First-principles data

IrTa (space group P4/mmm, No. 123), +1% axial strain in the [100] direction
functional: PET-OMAD-S (machine-learned potential)
average volume per atom: 15.7 Å^3/atom
expt.: unstrained IrTa (Pmma): volume = 15.47 Å³/atom (diffraction)

Mg2YSbO6 (space group R-3)
functional: SevenNet-l3i5 (machine-learned potential)
G_VRH: 73.41 GPa
isotropic Young's modulus in the Voigt–Reuss–Hill (VRH) scheme: 186.3 GPa
C11: 261.2 GPa
C12: 90.44 GPa
C13: 76.93 GPa
C33: 208.8 GPa

LaInC (space group P4/nmm)
functional: MACE-MPA-0 (machine-learned potential)
remark: doubtful: it relaxed to a cell whose proportions differ from the given one's by over 8%
lowest ω_opt(Γ) (< 0 if imaginary): -263.2 cm-1

F6PdSn (space group R-3, No. 148), biaxial ε_∥ = -0.75%, (0001) plane
functional: vdW-DF-cx
average DOS within approximately ±0.2 eV of the Fermi level: 0.886 states/eV per atom

beta-O5V2 (space group P21/m, No. 11), +1.2% axial strain in the [100] direction
functional: TPSS
calculated smallest direct gap: 1.889 eV
expt.: unstrained O5V2 (Pmmn): smallest direct gap = 2.3 eV (powder, diffuse reflectance)

Pt2Ta (space group Immm, No. 71), external pressure of 6 GPa
functional: HSE
average DOS within approximately ±0.2 eV of the Fermi level: 0.403 states/eV per atom
average Fermi velocity: 7.692 10⁵ m/s

AgAu2Cu3In2 (space group C222, No. 21)
functional: optB88-vdW
remark: doubtful: it includes the strain energy of another functional's geometry
formation energy from the elements: 0.00 eV/atom

GaLiSSe (space group I212121, No. 24)
functional: GGA-PBEsol
formation energy from the elements: -0.96 eV/atom

ClO2Rb (space group C2/c, No. 15)
functional: MACE-MPA-0 (machine-learned potential)
remark: doubtful: it relaxed to a cell whose proportions differ from the given one's by over 8%; without LO-TO splitting
maximum zone-center phonon frequency (no LO-TO splitting): 799 cm-1

InGeTe2 (space group R-3m), -0.5% uniaxial strain along [1-100]
functional: PET-OMat-S (machine-learned potential)
lowest ω_opt(Γ) (< 0 if imaginary): 50.98 cm-1

ordered Cs0.5RbNa1.5P (space group R-3m, No. 166)
functional: GGA-PBEsol
remark: without LO-TO splitting
maximum zone-center phonon frequency (no LO-TO splitting): 302 cm-1

Rh2PtCu3 (space group Pm)
functional: SOGGA
average DOS within approximately ±0.4 eV of the Fermi level: 1.098 states/eV per atom